Crystal & Space group & Case & Method & Remark & Result & measured \\
\hline
tin(II) fluoride & P41212 & started as P212121 & DFT-PBE & doubtful & average distance from each atom to its closest neighbor 2.136 angstrom; lattice parameter c 8.460 angstrom; minimum distance from Sn to any other atom 2.136 angstrom & - \\
CdHgBe2S4 & P3m1 & - & DFT-PBE & - & θD from the mean sound velocity 294.7 K & - \\
delafossite LaCuO2 & R-3m & - & WC & - & volume 18 Å3/atom & volume = 18.10 Å³/atom (diffraction) \\
Sn2SSe3 & - & 2D sheet & DFT-PBE & doubtful & ionization potential 6.0 eV & - \\
Ba2CaWS6 & I4/m & +2% biaxial strain in the (100) plane & CHGNet 0.3.0+D3(BJ) (machine-learned potential) & - & volume 25 Å3/atom & - \\
MgLa2O4 & I4/mmm & +0.8% biaxial strain in the (001) plane & PET-OMat-S+D3(BJ) (machine-learned potential) & - & volume 14 Å3/atom & - \\
ScInO3 & P63/mmc & at 4.5 GPa & PET-OMat-S (machine-learned potential) & - & volume 13 Å3/atom & - \\
Cd3Zn2O5 & R-3m & - & DFT-PBE & - & calculated density 7.500 g/cm3; average distance from each atom to its closest neighbor 2.266 angstrom; lattice parameter a 3.236 angstrom; lattice parameter c 40.12 angstrom; mean distance d_avg of the 6 nearest atoms from the Cd site 2.364 angstrom & - \\
CoPdSn4 & P4/mmm & - & RPBE & - & elastic modulus C33 130.3 GPa; elastic modulus C44 29.68 GPa; polycrystalline Poisson's ratio ν (Hill average) 0.325; polycrystalline longitudinal sound velocity 4.008 km/s; polycrystalline transverse sound velocity 2.042 km/s; θD from the mean sound velocity 241.7 K & - \\
InBNSb & R3m & - & DFT-PBEsol & - & DOS near EF (about ±0.2 eV) 0.128 states/eV per atom & - \\
cubic indium(III) phosphide & F-43m & -1% uniaxial strain along [110] & DFT-PBE & - & volume 27 Å3/atom & unstrained InP (F-43m): volume = 25.03 Å³/atom (diffraction) \\
PbGeBr6 & P312 & - & rev-vdW-DF2 & - & volume 35 Å3/atom & - \\
Ta7WC6Si2 & Cm & -1.6% uniaxial strain along [001] & MACE-MPA-0 (machine-learned potential) & - & strain energy 2.340 meV per atom; σ_uniaxial (tensile > 0) -3.553 GPa & - \\
GaAl2AsSb2 & Pm & +2.25% shear strain between [010] and [100] & PW91 & - & orientationally averaged effective hole mass (harmonic average) 0.265 m0; strain energy 1.770 meV per atom; τ 0.897 GPa & - \\
HgCd3S2Te2 & P3m1 & - & Stillinger-Weber (force field) & - & volume 29 Å3/atom & - \\
Cu2Sb-type dimanganese antimonide & - & -0.8% biaxial strain in the (001) plane & DFT-PBE & - & lattice parameter a 3.873 angstrom; lattice parameter c 6.548 angstrom; calculated density 7.832 g/cm3; average distance from each atom to its closest neighbor 2.678 angstrom; shortest Sb–X distance (X in the first shell) 2.744 angstrom; longest Sb–X distance (X = first-shell neighbor) 2.780 angstrom & unstrained Mn2Sb (tetragonal Cu2Sb-type, P4/nmm): a = 4.078, c = 6.557 Å; unstrained Mn2Sb (tetragonal, P4/nmm): density = 7 g/cm³ (298 K) \\
Rh3Ge & Pm-3m & - & DFT (LDA) & - & volume 13 Å3/atom & - \\
niobium(IV) carbide & P63/mmc & - & PET-OMAD-S (machine-learned potential) & - & compression modulus 277 GPa & NbC (Fm-3m): bulk modulus = 307 GPa (initial value from lattice parameter compression, shock-based marker pressure scale, high-pressure X-ray diffraction) \\
indium gallium zinc oxide & R3m & -2% biaxial strain in the (0001) plane & HSEsol & - & computed lowest direct bandgap 2.904 eV & unstrained InGaZnO4 (R-3m): band gap = 3.27 eV (powder, optical gap) \\
LuYAu6 & R-3m & - & MACE-MPA-0 (machine-learned potential) & - & lowest zone-center optical phonon frequency (negative if imaginary) 27.85 cm^-1 & - \\
HfSnO4 & R-3m & - & DFT-PBE & - & volume 11 Å3/atom & - \\
MgCdZn2O4 & Amm2 & - & HSE06@PBE & - & computed lowest direct bandgap 2.276 eV & - \\
ScLuAl2O6 & P21/c & - & rVV10 & - & electron effective mass m* 0.46 m0 & - \\
LuDyNi12P7 & P-6 & - & DFT-PBE & - & formation energy -0.8 eV per atom & - \\